DFT results

formula, space group, system, method, remark, result, experiment
cubic Au1 I6 In1 Rb2, Fm-3m, -, LDA, -, average DOS within approximately ±0.2 eV of the Fermi level 0.220 states/eV per atom, -
rhombohedral Ga1 In1 Sb2, R-3m, -, r²SCAN, -, average DOS within approximately ±0.2 eV of the Fermi level 0.569 states/eV per atom; Fermi velocity averaged over the Fermi surface 8.932 10⁵ m/s, -
monoclinic Al1 Ga1 N1 P1, Pm, [010]–[100] shear strain: +4.5%, PBEsol, -, average DOS within approximately ±0.2 eV of the Fermi level 0.078 states/eV per atom; E_strain 4.858 meV per atom; shear stress τ 2.265 GPa, -
tetragonal Fe2 Mn1 Pd3, P4/mmm, fixed MnFe2Ni3 cell, PBE, -, average DOS within approximately ±0.2 eV of the Fermi level 0.946 states/eV per atom; DOS spin polarization near EF 23.78 %; maximum atom-resolved spin moment 2.631 μ_B, -
TiSe2, -, sheet, r²SCAN, doubtful, average DOS within approximately ±0.2 eV of the Fermi level 0.178 states/eV per atom, -
In2Mn2N3Cl3, P-6m2, -, PBE+U, -, average DOS within approximately ±0.2 eV of the Fermi level 0.171 states/eV per atom; DOS spin polarization near EF 18.10 %; maximum atom-resolved spin moment 4.366 μ_B, -
monoclinic Au1 Bi2 Pt1 Sn6, C2, -, r2SCAN+rVV10, -, average DOS within approximately ±0.2 eV of the Fermi level 0.388 states/eV per atom, -
monoclinic Bi2 Ni3 Sn2, Cm, -1% (010) biaxial strain, PBEsol, "doubtful: the k-mesh, or the interpolation on it, may be too coarse", average DOS within approximately ±0.2 eV of the Fermi level 0.430 states/eV per atom, -
cubic Cd1 Hg1 Mn2, Fm-3m, uniaxial strain ∥ [111]: +1.2%, PBE, -, average DOS within approximately ±0.2 eV of the Fermi level 0.578 states/eV per atom; Fermi velocity averaged over the Fermi surface 4.124 10⁵ m/s; maximum atom-resolved spin moment 3.779 μ_B; E_strain 1.077 meV per atom; σ_uniaxial (tensile > 0) 1.693 GPa, -
trigonal Hf1 S2 Se2 W1, P3m1, -, LDA, -, average DOS within approximately ±0.2 eV of the Fermi level 0.168 states/eV per atom, -
orthorhombic B2 In2 W1, Imm2, -, PBEsol, -, average DOS within approximately ±0.2 eV of the Fermi level 0.324 states/eV per atom, -
Fe3Co2Ni, Cmmm, -3% uniaxial strain along [100], PBEsol, -, average DOS within approximately ±0.2 eV of the Fermi level 0.966 states/eV per atom; DOS spin polarization near EF -61.57 %; maximum atom-resolved spin moment 2.620 μ_B; E_strain 3.241 meV per atom; σ_uniaxial (tensile > 0) -2.461 GPa, -
B1 InSb, -, -, PBE+SOC, -, average DOS within approximately ±0.2 eV of the Fermi level 0.551 states/eV per atom; Fermi velocity averaged over the Fermi surface 9.948 10⁵ m/s, -
YNiO3, R-3c, -, revPBE, -, average DOS within approximately ±0.2 eV of the Fermi level 0.442 states/eV per atom, -
rhombohedral Bi1 O3 Ru1, R3c, +2% (0001) biaxial strain, PBEsol, -, average DOS within approximately ±0.2 eV of the Fermi level 0.631 states/eV per atom; E_strain 10.47 meV per atom; mean in-plane stress (negative in compression) 7.260 GPa, -
tetragonal Mo1 O6 Se1, P4/mmm, under 2.5 GPa, PW91, -, average DOS within approximately ±0.2 eV of the Fermi level 0.441 states/eV per atom, -
hexagonal As1 Cr1 Ni1, P-62m, [11-20]–[1-100] shear strain: +2.25%, PBEsol, -, average DOS within approximately ±0.2 eV of the Fermi level 0.555 states/eV per atom; DOS spin polarization near EF 48.13 %; maximum atom-resolved spin moment 2.753 μ_B; E_strain 1.180 meV per atom; shear stress τ 1.369 GPa, "unstrained As1 Cr1 Ni1 (P-62m): ordered moment 1.25 μB (powder, for Cr, neutron diffraction)"
Mn3FeSi4, R3, +3% shear strain between [0001] and [11-20], LDA, -, average DOS within approximately ±0.2 eV of the Fermi level 1.013 states/eV per atom; E_strain 4.232 meV per atom; shear stress τ 4.185 GPa, -
trigonal Ba1 Ga2 H2, P-3m1, -, PBE, -, average DOS within approximately ±0.2 eV of the Fermi level 0.060 states/eV per atom, -
trigonal Mo1 S1 Ta1 Te3, P3m1, "uniaxial ε_[1-100] = -3.6%, ε⊥ = 0", optB88-vdW, -, average DOS within approximately ±0.2 eV of the Fermi level 0.594 states/eV per atom; E_strain 14.43 meV per atom; σ_uniaxial (tensile > 0) -5.107 GPa, -
PdAuBi8, C222, "-2.25% uniaxial strain along [010], other dimensions held", PBE, -, average DOS within approximately ±0.2 eV of the Fermi level 0.551 states/eV per atom, -
hexagonal N2 Ta1 W1, P-6m2, fixed TaNbN2 cell, rev-vdW-DF2, -, average DOS within approximately ±0.2 eV of the Fermi level 0.446 states/eV per atom; Fermi velocity averaged over the Fermi surface 5.198 10⁵ m/s, -
roaldite (Fe4N), -, -, BLYP, -, average DOS within approximately ±0.2 eV of the Fermi level 1.031 states/eV per atom; DOS spin polarization near EF -61.64 %; maximum atom-resolved spin moment 2.915 μ_B, "ordered moment 2 μB (for Fe, face-centre site)"
K2PtCl6-type Rb2WCl6, -, -, LDA, -, average DOS within approximately ±0.2 eV of the Fermi level 1.130 states/eV per atom, -
monoclinic Al1 As1 Cr2, P2_1, -1.5% (100) biaxial strain, PBEsol, -, average DOS within approximately ±0.2 eV of the Fermi level 0.970 states/eV per atom; DOS spin polarization near EF 14.95 %; maximum atom-resolved spin moment 0.894 μ_B; E_strain 6.062 meV per atom; mean in-plane stress (negative in compression) -4.712 GPa, -
alpha-Ti, -, -, revPBE, -, average DOS within approximately ±0.2 eV of the Fermi level 1.112 states/eV per atom; Fermi velocity averaged over the Fermi surface 2.681 10⁵ m/s, -
monoclinic C3 Ge1 Pb3 Sn1, Pm, +2% (100) biaxial strain, LAK, -, average DOS within approximately ±0.2 eV of the Fermi level 0.155 states/eV per atom, -
monoclinic Ge1 Ni4 Si3, Pm, -, r2SCAN+rVV10, -, average DOS within approximately ±0.2 eV of the Fermi level 0.260 states/eV per atom, -
orthorhombic Ba1 Ge1, Cmcm, uniaxial strain ∥ [100]: +1%, PBE, -, average DOS within approximately ±0.2 eV of the Fermi level 0.329 states/eV per atom; Fermi velocity averaged over the Fermi surface 3.559 10⁵ m/s; E_strain 0.474 meV per atom; σ_uniaxial (tensile > 0) 0.504 GPa, -
tetragonal Br3 Ca2 P1 Sn1, P4/mmm, -, r²SCAN, -, average DOS within approximately ±0.2 eV of the Fermi level 0.075 states/eV per atom, -
monoclinic Co2 Ni1 Pt1 Si4, Pm, under 4.5 GPa, PBE, -, average DOS within approximately ±0.2 eV of the Fermi level 0.310 states/eV per atom, -
orthorhombic Al5 Ru1, Amm2, -, LDA, -, average DOS within approximately ±0.2 eV of the Fermi level 0.377 states/eV per atom, -